Calculated properties

## orthorhombic lanthanum dititanate in No. 36, substitutional arsenic impurity at the oxygen site (site 5 of 7), 7.14% As-doped
optB86b-vdW results
remark: doubtful: the moment doesn't fit the electron count, so bands are partly filled on this k-mesh
net spin moment of the cell: 0.501 μB
largest spin moment on one atom: 0.158 μB

## β-GaAlO₃
HSE06@PBE results
calculated widest gap near the Fermi level: 4.764 eV
calculated gap between filled and empty levels: 4.764 eV
experiment: GaAlO3 (alloy, R-3c): band gap = 6.45 eV (film, XPS energy-loss onset)